Calculated properties

crystal & space group & case & theory & remark & result & expt. \\
\hline
ZrPtGe & P42/mmc & - & vdW-DF & doubtful: it includes the strain energy of another functional's geometry & ΔE relative to the F$\bar{4}$3m configuration 385.1 meV per atom & - \\
WRuO4 & Cmmm & -1% biaxial strain in the (010) plane & rev-vdW-DF2 & - & DOS within ~0.2 eV of E$_{F}$ 0.445 states/eV per atom & - \\
NiLiOF & P4/nmm & - & r2SCAN meta-GGA & - & net magnetization 0.00 Bohr magnetons per atom & - \\
Te$_{2}$Ta$_{2}$O$_{9}$ & Fdd2 & - & DFT (PBEsol) & - & crystal density 7.027 g/cc; average distance from each atom to its closest neighbor 1.893 Å; lattice constant a 7.031 Å; lattice parameter b 28.90 Å; c lattice constant 7.080 Å; mean Ta-site bond distance (CN = 5) 1.947 Å & - \\
iron selenide (FeSe) & Fm$\bar{3}$m & - & r2SCAN+rVV10 & not the ground state & DOS within ~0.2 eV of E$_{F}$ 1.520 states/eV per atom; Fermi-surface average of v$_{F}$ 1.951 10⁵ m/s; spin polarisation near the Fermi level -76.97 %; largest single-site spin moment (m$_{max}$) 3.557 μ_B & - \\
NbW$_{2}$TiO$_{8}$ & Pmmm & uniaxial strain ε = +2% along [010] & r2SCAN meta-GGA & - & largest W–ligand distance in the first coordination shell 2.052 Å; average transverse strain -0.428 % & - \\
α-quartz silica & - & at a pressure of 3 GPa & HSE06@PBE & - & calculated minimum direct band gap 8.313 eV & SiO2 (P42/mnm) at ambient pressure: optical gap 8.75 eV (single crystal, 290 K, optical absorption threshold) \\
CdMgTe$_{2}$ & P$\bar{4}$m2 & - & r2SCAN+rVV10 & - & V/N 34.0 Å3/atom & - \\
Zr$_{2}$Ba$_{3}$O$_{7}$ & I4/mmm & +4.5% shear deformation between [110] and [001] & optB88-vdW & - & CBM effective mass 0.53 m₀ & - \\
SnSi$_{4}$ & R3m & biaxial ε$_{∥}$ = +1.2%, (0001) plane & SevenNet-0 (machine-learned potential) & - & V/N 23.1 Å3/atom & - \\
bcc indium & - & - & LDA (VWN) & doubtful: it includes the strain energy of another functional's geometry & energy per atom referenced to the Pm$\bar{3}$m structure -60.72 meV per atom & - \\
cubic palladium diselenide & - & biaxial ε$_{∥}$ = +0.75%, (110) plane & DFT-LDA & - & V/N 19.0 Å3/atom & unstrained PdSe2 (Pbca): volume 21.20 Å³/atom (diffraction) \\
diamond-cubic Ge & Fd-3m & - & DFT-LDA & - & V/N 21.8 Å3/atom & volume 22.64 Å³/atom (298 K, diffraction) \\
Ga$_{4}$ZnCdO$_{8}$ & F$\bar{4}$3m & - & DFT (PBEsol) & - & lattice constant a 8.494 Å; crystal density 6.338 g/cc; average distance from each atom to its closest neighbor 2.002 Å; shortest center-to-vertex distance in the Ga coordination polyhedron 1.984 Å; largest Ga–ligand distance in the first coordination shell 2.029 Å & - \\
Ge$_{4}$S$_{7}$Se & R3m & - & PET-OMAD-S (machine-learned potential) & - & E$_{f}$ -0.27 eV atom⁻¹ & - \\
Al$_{2}$BiLaO$_{6}$ & P4$_{2}$/mcm & uniaxial strain ε = +0.5% along [100] & PET-OMat-S+D3(BJ) (machine-learned potential) & - & V/N 10.9 Å3/atom & - \\
BC8 carbon & - & - & HSE06@PBE & - & calculated E$_{gap}$ 3.64 eV & C (phase not stated): band gap 5.5 eV (293 K, insulating carbon) \\
SnGeSeTe & R3m & biaxial ε$_{∥}$ = +3%, (0001) plane & DFT (PBEsol) & - & V/N 27.0 Å3/atom & - \\
manganese selenide (MnSe) & Pmc2$_{1}$ & -3% [100] uniaxial strain, lateral dimensions fixed & PET-OMat-S+D3(BJ) (machine-learned potential) & doubtful & ΔE vs. the undeformed cell 4.592 meV per atom; σ$_{uniaxial}$ (tensile > 0) -1.985 GPa & - \\
VTa$_{2}$N$_{3}$ & Immm & - & MACE-MPA-0 (machine-learned potential) & doubtful: it relaxed to a cell whose proportions differ from the given one's by over 8% & E$_{f}$ -0.97 eV atom⁻¹ & - \\
FeMnP$_{2}$ & Cc & - & r2SCAN meta-GGA & - & net magnetization 0.50 Bohr magnetons per atom & - \\
cubic palladium disulfide & - & - & DFT (PBE) & - & DOS within ~0.4 eV of E$_{F}$ 0.575 states/eV per atom & - \\
L12-ordered AuFe$_{3}$ & - & - & AM05 & - & V/N 12.8 Å3/atom & - \\
gallium antimonide (GaSb) & F$\bar{4}$3m & using the InSb cell parameters & PBE+D3(BJ) & - & bulk modulus B 18 GPa & unstrained GaSb (zincblende, F-43m): bulk modulus 57 GPa \\
Mg3Cu5O8 & Pm & - & DFT-LDA & - & DOS within ~0.4 eV of E$_{F}$ 0.768 states/eV per atom & - \\
PdPtFe$_{2}$ & P4/mmm & - & EAM (force field) & - & G$_{H}$ 58.47 GPa; VRH-averaged elastic modulus E 159.1 GPa; single-crystal elastic constant C11 293.2 GPa; single-crystal elastic constant C12 117.5 GPa; single-crystal elastic constant C13 169.8 GPa; single-crystal elastic constant C33 212.6 GPa & - \\
15R-silicon carbide & R3m & - & HSE06 hybrid DFT & - & calculated minimum direct band gap 4.310 eV & SiC (3C, F-43m): smallest direct gap 6.0 eV (298 K) \\
PbSi$_{4}$C$_{2}$Ge$_{3}$ & R3m & (0001) biaxial strain, ε$_{∥}$ = +2.4%, ε$_{⊥}$ = 0 & DFT-LDA & - & DOS within ~0.2 eV of E$_{F}$ 0.198 states/eV per atom & - \\
CoNi3Ag2Sn2 & Pm & - & DFT (PBEsol) & - & net magnetization 0.20 Bohr magnetons per atom & - \\
AgHgAsS3 & Cc & - & SCAN & - & CBM effective mass 0.54 m₀ & - \\
SnSi2 & I-4m2 & +0.8% biaxial strain in the (110) plane & GFN1-xTB (tight binding) & without LO-TO splitting & top zone-centre optical mode 436 cm^-1 & - \\
PdCo$_{2}$ & P$\bar{3}$m1 & biaxial ε$_{∥}$ = -1%, (0001) plane & MACE-MPA-0 (machine-learned potential) & - & V/N 12.5 Å3/atom & - \\